Simulation summary

compound, symmetry, case, method, result, observed
Ni4CoFe2, "Imm2, No. 44", -, DFT (r2SCAN), volume 10.9 Å³ per atom, -
PdTe, F-43m, -, MS2, density of states within about 0.2 eV of the Fermi level 0.777 states/eV per atom; mean Fermi velocity 7.695 10⁵ m/s; energy relative to the P63/mmc structure 291.6 meV/atom, -
ScLaP2, "R-3m, No. 166", lattice parameters set to LaYP2 values, WC, density of states within about 0.2 eV of the Fermi level 0.128 states/eV per atom, -
PtTbAs, "F-43m, No. 216", -, DFT (PBEsol), density of states within about 0.4 eV of the Fermi level 2.096 states/eV per atom; spin polarisation near the Fermi level -97.06 %; largest spin moment on one atom 5.826 μB, -
Pd5S, "C2/m, No. 12", -, hybrid DFT (HSE06), volume 14.8 Å³ per atom, -
gahnite (Al2ZnO4), -, (111) in-plane biaxial strain of +3.6%, DFT (PBEsol), volume 10.0 Å³ per atom, unstrained Al2ZnO4 (Fd-3m): volume 9.46 Å³/atom (diffraction)
Cd3Hg3Se2Te4, Cm, -, hybrid DFT (HSE06), formation energy -0.46 eV per atom, -
KRb3Li4Te4, I4mm, -1.5% biaxial strain in the (001) plane, HISS, electron effective mass 0.26 electron masses, -